First-principles data

Compound	Space group	Case	Functional	Remark	Result	lab value
aluminum orthoniobate	I4̄m2	-	PBEsol	-	atomic volume 11.4 Å³ per atom	-
Ta₂NbC₃ (tantalum niobium carbide)	P3̄m1	Mn on the Ta site, 1-in-8 replacement	PBEsol	-	mean density of states in a window of roughly ±0.4 eV centred on E_F 0.384 states/eV per atom; spin polarization near the Fermi level 2.50 %; net μ_spin per cell 2.101 Bohr magnetons; maximum spin magnetic moment on a single atom 2.048 Bohr magnetons	-
HfZrN2	P4/mmm	neutral Zr-on-Hf antisite, 32-atom cell	PBEsol	-	mean density of states in a window of roughly ±0.4 eV centred on E_F 0.299 states/eV per atom	-
Ni2GeSi	P21/m	(010) surface, 6.9 Å film	PBE	-	mean density of states in a window of roughly ±0.2 eV centred on E_F 0.450 states/eV per atom	-
CaCd2C3N6	C2/m	(010) surface, 5.3 Å film	r2SCAN	-	ionization potential 5.35 eV	-
chalcopyrite CuGaSe2	I-42d	(110) surface, 5.9 Å film	HSE06	-	electron affinity χ 4.56 eV	CuGaSe2 (I-42d): electron affinity = 4 eV
lithium zirconium nitride	P3̄m1	(101̄1) surface, slab thickness = 10.0 Å	PBE	-	ionization potential 3.58 eV	-
Mo-Ir-Pt compound Mo₆IrPt	Pm3̄	neutral Mo antisite on the Ir site, supercell of 32 atoms	PBEsol	-	mean density of states in a window of roughly ±0.4 eV centred on E_F 0.999 states/eV per atom	-
In₂GaAlSb₄ (indium gallium aluminum antimonide)	P4̄m2	-	PET-OMat-S (machine-learned potential)	-	formation enthalpy -0.12 eV/atom	-
WIrO₄ (tungsten iridium oxide)	I4₁md	Sb on the Ir site, dopant: Sb, 12.5%	r2SCAN	-	lattice parameter a 6.516 Å; lattice parameter c 6.353 Å; ⟨d_NN⟩ (dopant site, 6-fold coordination) 2.167 Å; change in cell volume per atom 1.536 %	-
CsNaH₂O₂	Pm	neutral Na vacancy, 48 atoms per supercell, pure elements as reference	PBE	-	formation energy 2.95 eV	-
WGe2	I4/mmm	(001) surface, 8.2 Å film	PBE	-	work function Φ 4.54 eV	-
WZ indium monoarsenide	-	(101̄0) surface, slab thickness = 11.3 Å	RPBE	-	calculated smallest direct gap 0.590 eV	InAs (wurtzite, P63mc): band gap = 0.48 eV (nanostructure, 10 K, polarized photocurrent spectroscopy)
elemental thallium	-	(0001) surface slab, around 14 angstroms thick, outermost thallium swapped out for cadmium	SCAN	-	calculated electronic band gap 0.00 eV	-
Hg2STe	R3m	Sb substituting for Te, 1 in 7	PBE	-	substitutional energy 0.82 eV	-
corundum-type dititanium trioxide	R3̄c	-	SCAN	doubtful	mean density of states in a window of roughly ±0.4 eV centred on E_F 0.448 states/eV per atom	-